Calculated properties

PBE0 run on alpha-iron finished: volume = 12.3 Å³ per atom; vs expt.: volume = 11.64 Å³/atom (10 K, diffraction)
r2SCAN+rVV10 run on cubic boron nitride finished: volume = 5.9 Å³ per atom; vs expt.: volume = 5.91 Å³/atom (diffraction)